[WC] D03 Fe3Si: density of states within about 0.4 eV of the Fermi energy = 0.929 states/eV per atom, spin polarization around the Fermi energy = 23.67 %, largest local spin magnetic moment μ_spin = 2.441 Bohr magnetons [experiment: ordered moment 2.2 μB (for Fe)]
[rMGGAC] rhombohedral NbCo3NiAg (R3m, #160): density of states within about 0.4 eV of the Fermi energy = 0.749 states/eV per atom, spin polarization around the Fermi energy = -34.18 %, largest local spin magnetic moment μ_spin = 1.590 Bohr magnetons
[GGA-PBEsol] monoclinic Ag2CdAlTe4 (C2, #5): density of states within about 0.4 eV of the Fermi energy = 0.496 states/eV per atom
[vdW-DF-C09] Ni6TiSi4 (P-6m2): density of states within about 0.4 eV of the Fermi energy = 0.534 states/eV per atom
[WC] rhombohedral CoSi (R-3m, #166): density of states within about 0.4 eV of the Fermi energy = 0.693 states/eV per atom, spin polarization around the Fermi energy = -37.23 %, largest local spin magnetic moment μ_spin = 0.492 Bohr magnetons
[GGA-PBEsol] rhombohedral Ta6TiC7 (R-3m, #166), Mo_{Ta} defect (site 3 of 3), 16.7% Mo substitution: density of states within about 0.4 eV of the Fermi energy = 0.348 states/eV per atom
[GGA-PBEsol] L21 NbRu2Al, Mn_{Al} defect, 1 out of 8: density of states within about 0.4 eV of the Fermi energy = 0.270 states/eV per atom, spin polarization around the Fermi energy = 28.92 %, total magnetization of the cell = 4.119 Bohr magnetons, largest local spin magnetic moment μ_spin = 3.477 Bohr magnetons
[rev-vdW-DF2] Ba3CaGa3 (P63/mmc), neutral Ga interstitial, 42-atom cell: density of states within about 0.4 eV of the Fermi energy = 0.602 states/eV per atom
[HSE] monoclinic TiCo2NiSi2 (P2_1/m, #11), C_{i} (q = 0) defect, 24-atom supercell: density of states within about 0.4 eV of the Fermi energy = 0.315 states/eV per atom
[r²SCAN] hexagonal MnPd3 (P6_3/mmc, #194), V_{Mn} (q = 0) defect, 24-atom supercell: density of states within about 0.4 eV of the Fermi energy = 0.775 states/eV per atom, spin polarization around the Fermi energy = -26.28 %, total magnetization of the cell = 26.53 Bohr magnetons, largest local spin magnetic moment μ_spin = 4.295 Bohr magnetons
[GGA-PBEsol] hexagonal W2N (P6_3/mmc, #194), V_{W} (q = 0) defect, 24-atom supercell: density of states within about 0.4 eV of the Fermi energy = 0.536 states/eV per atom
[HSE] orthorhombic Cd6SSe5 (Cmmm, #65), V_{Cd} (q = 0) defect (site 4 of 4), 24-atom supercell: density of states within about 0.4 eV of the Fermi energy = 0.459 states/eV per atom
[GGA-PBEsol] orthorhombic Ba3Sr2Pd (Immm, #71), In_{Pd} defect, 25% In substitution: density of states within about 0.4 eV of the Fermi energy = 1.206 states/eV per atom
[r²SCAN+rVV10] monoclinic NbMoCr3C2 (Cm, #8): density of states within about 0.4 eV of the Fermi energy = 0.629 states/eV per atom, E_mix (ref. Mo2Cr3C2 and Nb2Cr3C2, both C2/m) = 4.379 meV per atom
[vdW-DF3-opt2] tetragonal TaWCr2 (P4/mmm, #123), V_{Cr} (q = 0) defect, 32-atom supercell: density of states within about 0.4 eV of the Fermi energy = 0.734 states/eV per atom
[GGA-PBEsol] D022 VAl3 (I4/mmm), Ag substituting for Al (site 1 of 2), 1 in 27: density of states within about 0.4 eV of the Fermi energy = 0.391 states/eV per atom
[rVV10] rhombohedral Sc2Ge2Te5 (R3m, #160): density of states within about 0.4 eV of the Fermi energy = 0.230 states/eV per atom
[MS1] rhombohedral Ta3NbC4 (R-3m, #166), Ti_{Ta} defect (site 3 of 3), 5.56% Ti substitution: density of states within about 0.4 eV of the Fermi energy = 0.318 states/eV per atom
[GGA-PBEsol] tetragonal TaFePt2 (P4/mmm, #123), V_{Ta} (q = 0) defect, 32-atom supercell: density of states within about 0.4 eV of the Fermi energy = 0.627 states/eV per atom, spin polarization around the Fermi energy = -66.34 %, total magnetization of the cell = 11.9 Bohr magnetons, largest local spin magnetic moment μ_spin = 2.243 Bohr magnetons
[HSE12s] monoclinic Y6SiTe3S2 (C2/m, #12), V_{Y} (q = 0) defect (site 2 of 2), 36-atom supercell: density of states within about 0.4 eV of the Fermi energy = 0.322 states/eV per atom
[WC] Ta2W4CN5 (P3m1): density of states within about 0.4 eV of the Fermi energy = 0.335 states/eV per atom
[SOGGA] monoclinic Ca8RhAg2 (C2/m, #12): density of states within about 0.4 eV of the Fermi energy = 0.859 states/eV per atom
[LDA] MgNiSi (I4/mmm), neutral Si vacancy, 30-atom cell: density of states within about 0.4 eV of the Fermi energy = 0.502 states/eV per atom
[GGA-PBEsol] triclinic SrPd2Bi2 (P-1, #2): density of states within about 0.4 eV of the Fermi energy = 0.469 states/eV per atom
[GGA-PBEsol] Fe5Co (P-3m1), Zn substituting for Fe (site 2 of 5), 10% Zn (remark: doubtful: it relaxed to a cell whose proportions differ from the given one's by over 8%): density of states within about 0.4 eV of the Fermi energy = 1.285 states/eV per atom, spin polarization around the Fermi energy = -0.34 %, total magnetization of the cell = 1.523 Bohr magnetons, largest local spin magnetic moment μ_spin = 1.077 Bohr magnetons
[GGA-PBEsol] Ti5S4 (I4/m): density of states within about 0.4 eV of the Fermi energy = 0.730 states/eV per atom
[r²SCAN] Ti2MnPt2CuAl2 (P-4m2), Ge substituting for Al, 1 in 8: density of states within about 0.4 eV of the Fermi energy = 0.436 states/eV per atom
[r²SCAN] tetragonal La2VRh3As4 (P-4m2, #115): density of states within about 0.4 eV of the Fermi energy = 0.464 states/eV per atom, spin polarization around the Fermi energy = 9.07 %, largest local spin magnetic moment μ_spin = 2.218 Bohr magnetons
[GAM] Mg3ZrIr4 (P4/mmm), neutral Mg-on-Ir antisite, 32-atom cell: density of states within about 0.4 eV of the Fermi energy = 0.344 states/eV per atom
[GGA-PBEsol] orthorhombic AgCuNiSn (Ama2, #40), Au_{Cu} defect, 1 out of 8: density of states within about 0.4 eV of the Fermi energy = 0.432 states/eV per atom
[TM] B13C2 (R-3m), N substituting for B (next to 6 B), 1.92% N: density of states within about 0.4 eV of the Fermi energy = 0.155 states/eV per atom
[optB88-vdW] tetragonal Ca4Ni3Bi8 (P-4m2, #115), V_{Bi} (q = 0) defect (site 1 of 4), 30-atom supercell (remark: doubtful: the cells may differ in a second way, such as a distortion that only some of them made, so their differences needn't come from the stated change): density of states within about 0.4 eV of the Fermi energy = 0.598 states/eV per atom